First-principles data

Crystal, Space group, Case, measured, Method, Remark, Magnetic moment per atom [μB/atom]
KCuVN2, P-4m2, -, -, LDA, -, 0.0
Na2NiTiO4, P2/m, -, -, r2SCAN, -, 0.2
MnPtTe2, Imm2, -, -, PBE, -, 0.9
inverse trirutile Cr2WO6, -, -, -, PBE+U, -, 0.7
AgCrP2Se6, #5, -, -, PBE0, -, 0.3
BaCo2SbBi, P4/nmm, -, -, PBE, -, 0.0
MgLa2VO6, #148, -, -, PBE+U, -, 0.1
α-manganous sulfate, -, +1.5% biaxial strain parallel to (100), -, HSE03, -, 0.8
CaCo3Mn4O12, Im-3, -, -, PBE+U, -, 1.1
dicesium chromium tetrachloride, #139, "+2% (001) biaxial strain, out-of-plane dimension fixed", -, PBEsol, -, 0.6
VAl2F9, #63, -, -, PBE+U, -, 0.0
CoFe, Fd-3m, -, "CoFe (CuZn type, Pm-3m): saturation moment per atom 2.35 μB (0 K, ordered state)", WC, doubtful, 1.9
Ni4Cu3Sn7, #156, -, -, LDA, -, 0.0
Heusler MnNi2Sn, Fm-3m, -, saturation moment per atom 0.97 μB (low-temperature magnetization), PBEsol, -, 1.0
Ti2S2Te, #109, fixed Ga2S2Te cell, -, PBE, -, 0.4
Eu2Mn9Ru5, #121, -, -, PBE+U, -, 0.6